DFT results

| compound | symmetry | system | theory | remark | result | lab value |
|---|---|---|---|---|---|---|
| Mn3Te4 | Fd-3m, cubic | transition: Curie | r2SCAN fit to orders, Monte Carlo | from a doubtful fit | Curie temperature by the fit to orders 496 K | - |
| Cu3Mn4VTe8 | P-42m, tetragonal | - | hybrid DFT (HSE06) | - | computed band gap with spin-orbit coupling 0.62 eV | - |
| CuO2 | Pnnm, orthorhombic | - | r2SCAN+U | - | volume 9.9 Å³/atom | CuO2 (Fmmm): volume 18.93 Å³/atom (diffraction) |
| Cs2Rb6AuTl6In5 | R-3 | - | r2SCAN+rVV10 | - | net moment 0.00 μB/atom | - |